DFT results

r2SCAN+rVV10 predicts that tetragonal Cs2MgPdF6 (I4/mmm) has a volume of 17 Å³ per atom.
r2SCAN+U predicts that NaCoO2 (I-42d) has a volume of 13 Å³ per atom.
Measurements on BiVO4 (Pbcn) find a volume of 13.51 Å³/atom (diffraction). GGA-PBE predicts that rhombohedral BiVO4 (R3) has a volume of 41 Å³ per atom.
r2SCAN+U predicts that orthorhombic SrPbMn2O6 (Imma) has a volume of 12 Å³ per atom.
Measurements on AgTaS3 (Cmcm) find a volume of 18.39 Å³/atom (diffraction). r2SCANh gives AgTaS3 (Cmcm) a volume of 19 Å³ per atom.
r2SCAN+U+rVV10 predicts that triclinic Mn2GeO5 (P-1) has a volume of 10 Å³ per atom.
As measured, HfN (Fm-3m) has a volume of 11.53 Å³/atom (diffraction). r²SCAN gives hexagonal HfN (P63/mmc) a volume of 12 Å³ per atom.
GGA-PBE predicts that YCuAsH (P3m1) has a volume of 15 Å³ per atom.
r²SCAN gives Pd7TlB (F-43m) a volume of 15 Å³ per atom.
r2SCAN+U gives orthorhombic MnGe2F6 (Ibam) a volume of 16 Å³ per atom.
r²SCAN predicts that tetragonal ZrMoPd6 (P4/mmm) has a volume of 15 Å³ per atom.
r²SCAN gives hexagonal Lu2IrAl3 (P63/mmc) a volume of 18 Å³ per atom.